DFT results

Q: What does r2SCAN give for the neutral point defect Pt_Ga (5-fold site) in Y2PtCu4Ga3 [#115] (calculated in a cell of 30 atoms)?
A: The density of states within about 0.4 eV of the Fermi level is 0.487 states/eV per atom.

Task: estimate the r2SCAN result for the (100) surface plane of CoPdSi [#129] (film thickness 3.5 Å).
Answer: mean distance to the nearest neighbour 2.346 Å, distance between the film's outermost nuclei 1.853 Å and shortest distance between two atoms 2.325 Å

Task: estimate the rVV10 result for a sheet of CaSn2Br6 [C2/m] (3 layers) (remark: doubtful).
Answer: hole mass (harmonic mean over directions) 1.412 m_e

Task: estimate the r2SCAN result for Mn2AlGa5 [C222].
Answer: volume 15.2 Å³ per atom

Task: estimate the optB88-vdW result for a (10-10) film of AlSiO3 (about 8 Å thick (on the ordered crystal's own axes)).
Answer: electron affinity 2.44 eV

Task: estimate the HSE06 result for Cd substituting for In in MgZrIrIn [F-43m] (1 in 8).
Answer: theoretical gap between filled and empty levels 0.000 eV

Q: What does PBEsol give for Ca3Ag2Al9 [#12]?
A: The density of states within about 0.4 eV of the Fermi level is 0.272 states/eV per atom.

Task: estimate the LDA result for the (001) surface plane of Sc4BBi2 [#139] (film thickness 22.4 Å) (remark: doubtful: it includes the strain energy of another functional's geometry).
Answer: surface energy 0.67 J/m²

Task: estimate the HSE06 result for the point defect Mg_Zn (site 2 of 2) in CaZn [#194] (1-in-16 replacement).
Answer: density of states within about 0.4 eV of the Fermi level 0.631 states/eV per atom

Task: estimate the MS0 result for L21 TiCu2In.
Answer: density of states within about 0.4 eV of the Fermi level 0.432 states/eV per atom

Task: estimate the r2SCAN result for Cd substituting for Zn in CoPdZnO4 [Imma] (1 in 4).
Answer: lattice constant a 5.768 Å, lattice constant b 5.874 Å, lattice constant c 8.871 Å, mean distance from the doped site to its 4 nearest neighbours 2.132 Å and change in volume per atom 2.627 %

Task: estimate the HSE06 result for the (101) surface plane of Ti2Fe [#139] (film thickness 8.4 Å).
Answer: density of states within about 0.2 eV of the Fermi level 0.573 states/eV per atom

Task: estimate the HSE06 result for AlB2-type ScB2 (remark: doubtful: it includes the strain energy of another functional's geometry).
Answer: formation energy -0.91 eV per atom
In the lab, it shows a formation enthalpy of -307 kJ/mol (298 K, solute-solvent drop calorimetry).

Task: estimate the HSE06 result for a neutral Co-on-Ru antisite in LaRuCoB2 [I-4m2] (25-atom cell).
Answer: density of states within about 0.4 eV of the Fermi level 0.220 states/eV per atom

Task: estimate the HSE06 result for the (100) surface plane of LaY2In [#119] (film thickness 4.8 Å) (remark: doubtful: it includes the strain energy of another functional's geometry).
Answer: surface energy 0.74 J/m²

Q: What does PET-OMat-S (machine-learned potential) give for a neutral C interstitial in Zr4InC2S [P-6m2] (32-atom cell, from the pure elements)?
A: The formation energy is 1.92 eV.

Q: What does PBEsol give for a neutral Ta vacancy (site 1 of 2) in HfTa3C4 [Cmmm] (32-atom cell, from the pure elements)?
A: The formation energy is 5.11 eV.

Q: What does LDA give for the (100) surface plane of double perovskite Sr2FeMoO6 [#87] (film thickness 11.0 Å)?
A: The net magnetic moment is 0.40 μB per atom.

Task: estimate the r2SCAN result for IrBi3O7 [#63].
Answer: lattice constant a 7.704 Å, lattice constant b 10.69 Å and lattice constant c 7.474 Å

Q: What does r2SCAN-L give for Fe2STe [P4mm]?
A: The density of states within about 0.4 eV of the Fermi level is 0.768 states/eV per atom.

Q: What does SevenNet-0 (machine-learned potential) give for the neutral point defect Va_S (site 3 of 6) in Nb2Pt3S6Se4 [#156] (vs. pure elements, 45 atoms/cell) (remark: doubtful: it includes the strain energy of another functional's geometry)?
A: The formation energy is 0.30 eV.

Q: What does PBEsol give for the (100) surface plane of FrGaSSe [#2] (film thickness 5.5 Å)?
A: The surface energy is 0.34 J/m².

Q: What does WC give for the point defect Se_Te in Pb6S5Te [#10] (1-in-4 replacement) (remark: doubtful: it includes the strain energy of another functional's geometry)?
A: The substitution energy is -0.61 eV.

Task: estimate the HSE06 result for the (101) surface plane of Ta4CoSi [#124] (film thickness 3.9 Å) (remark: doubtful: it includes the strain energy of another functional's geometry).
Answer: surface energy 2.86 J/m²